Computed values

When tetragonal SnMgO2 [P4mm] is calculated with DFT-r2SCAN (remark: doubtful: it includes the strain energy of another functional's geometry), the heat of formation is -1.89 eV/atom.

When dolomite-type Mg0.5Cd0.5CO3 [R-3] ((0001) biaxial strain, ε = -0.5%) is calculated with DFT-PBE, the lattice constant a is 4.822 Å, the c-axis lattice parameter is 15.94 Å, the crystal density is 3.985 g/cm^3, the average nearest-neighbor distance is 1.483 Å, the minimum distance from C to its nearest neighbors is 1.297 Å and the longest C bond length in the first coordination shell is 1.297 Å. Experiment gives unstrained Mg0.5Cd0.5CO3 (R-3) a = 4.782, c = 15.697 Å (powder XRD).

When MgSnZn2O4 [P-42m] (-0.8% uniaxial strain along [001]) is calculated with DFT-PBEsol, the average volume per atom is 13.4 Å³ per atom.

When tetragonal Al2AsBi [P-4m2] is calculated with PBE+D3(BJ) (remark: without LO-TO splitting), the highest Γ-point phonon frequency is 343 1/cm.

We ran DFT-PBEsol on orthorhombic MnTiCaSrO6 [Pmmm] ((001) biaxial strain, ε = -1.5%) and found that its lattice constant a is 3.768 Å, its lattice parameter b is 5.280 Å, its c-axis lattice parameter is 5.428 Å, its crystal density is 5.021 g/cm^3, its average nearest-neighbor distance is 2.024 Å and its minimum distance from Ti to its nearest neighbors is 1.884 Å.

We ran r²SCAN+rVV10 on 3R-WS2 and found that its average volume per atom is 18.1 Å³ per atom. Experimentally, it has a volume of 17.74 Å³/atom (diffraction).

We ran DFT-PBE on beta-K2CO3 (ε_[010] = +0.5%, uniaxial) and found that its effective mass of electrons is 0.60 m_e.

We ran WC on trigonal ordered AlAs0.5Sb0.5 [P3m1] (remark: without LO-TO splitting) and found that its highest Γ-point phonon frequency is 356 1/cm.

When hexagonal SnCu3 [P63/mmc] (ε_[1-100] = -1.5%, uniaxial) is calculated with DFT-r2SCAN (remark: doubtful: the k-mesh, or the interpolation on it, may be too coarse), the total energy per atom referenced to zero strain is 0.657 meV per atom.

When AlB2Sb3 [Fmm2] is calculated with PBE+rVV10L (remark: doubtful: it includes the strain energy of another functional's geometry), the heat of formation is 0.82 eV/atom.

When orthorhombic ZrGe3O8 [Cmmm] is calculated with DFT-PBEsol, the Debye characteristic temperature from elastic data is 672.5 K.

When rhombohedral BiAlO3 [R3c] (at 3 GPa) is calculated with PET-OMat-S (machine-learned potential), the average volume per atom is 11.1 Å³ per atom.

When monoclinic ordered Sn0.5Ge0.5S [Cm] is calculated with PET-OMat-S (machine-learned potential), the average volume per atom is 23.4 Å³ per atom.

When an isolated sheet of ordered GeS0.25Se0.25Te0.5 is calculated with HSE06@PBE, the conduction band minimum below the vacuum level is 3.52 eV.

When triclinic ordered TaWSe3.5Te0.5 [P1] (ε_[001] = +2.4%, uniaxial) is calculated with revTPSS (remark: doubtful), the density of states N(E) averaged over approximately E_F ± 0.4 eV is 0.476 states/eV per atom.

When tetragonal BiLiMg [P4/nmm] is calculated with rev-vdW-DF2 (remark: doubtful), the lowest zone-center optical phonon frequency (negative if imaginary) is -148.8 1/cm.